LDA predicts that wurtzite GaAs has a mean atomic volume of 22.1 A^3/atom. In the lab, GaAs (F-43m) shows a volume of 22.59 Å³/atom (diffraction). GGA-PBEsol gives rock-salt GeSe (space group Fm-3m) a mean atomic volume of 21.4 A^3/atom. Experimentally, GeSe (Pnma) has a volume of 22.57 Å³/atom (diffraction). PET-MAD-S 1.6+D3(BJ) (machine-learned potential) predicts that InAlAsBi (space group Pmm2) ((100) in-plane biaxial strain of -2%) has a mean atomic volume of 28.8 A^3/atom. PET-OMat-S (machine-learned potential) gives wurtzite InN (space group P63mc) a mean atomic volume of 16.1 A^3/atom. In experiments on it, the volume is 15.39 Å³/atom (diffraction). LDA gives Fe2PtMn9 (space group P4/mmm) a mean atomic volume of 10.4 A^3/atom. LDA predicts that Sr2H3I (space group P-3m1) (under uniaxial strain of +2% in the [1-100] direction) has a mean atomic volume of 18.4 A^3/atom. SevenNet-l3i5 (machine-learned potential) gives BaSr2O3 (space group P-3m1) (under uniaxial strain of -3% in the [0001] direction) a mean atomic volume of 18.8 A^3/atom. GGA-PBEsol gives ordered SnS0.5Se1.5 (space group C2) a mean atomic volume of 29.6 A^3/atom. PBE+D3(BJ) predicts that 2H-WSe2 ((0001) in-plane biaxial strain of +3.6%) has a mean atomic volume of 21.0 A^3/atom. Experimentally, unstrained WSe2 (P63/mmc) has a volume of 20.15 Å³/atom (diffraction). rev-vdW-DF2 predicts that FeSe (space group Cmme) has a mean atomic volume of 18.3 A^3/atom. In experiments on FeSe (P4/nmm), the volume is 19.65 Å³/atom (293 K, diffraction). PET-OMat-S+D3(BJ) (machine-learned potential) gives 4H-CdI2 a mean atomic volume of 35.7 A^3/atom. Measurements on CdI2 (P3m1) find a volume of 35.47 Å³/atom (diffraction). GFN1-xTB (tight binding) gives In2AlGaN4 (space group Cm) ((100) in-plane biaxial strain of -0.5%) a mean atomic volume of 14.7 A^3/atom. GGA-PBE predicts that Cr3Si (space group Fm-3m) ((110) in-plane biaxial strain of +3%) (remark: doubtful) has a mean atomic volume of 12.2 A^3/atom. As measured, unstrained Cr3Si (Pm-3n) has a volume of 11.81 Å³/atom (diffraction). rigid-ion Morse (force field) gives Si2GeO6 (space group C2) a mean atomic volume of 13.7 A^3/atom. GGA-PBEsol gives Sc7AlN8 (space group C2/m) (-1.2% uniaxial strain along [100]) a mean atomic volume of 10.8 A^3/atom. PBE+D3(BJ) predicts that AgSe2NbO7 (space group Cmcm) has a mean atomic volume of 14.1 A^3/atom. Experiment gives it a volume of 14.10 Å³/atom (293 K, diffraction).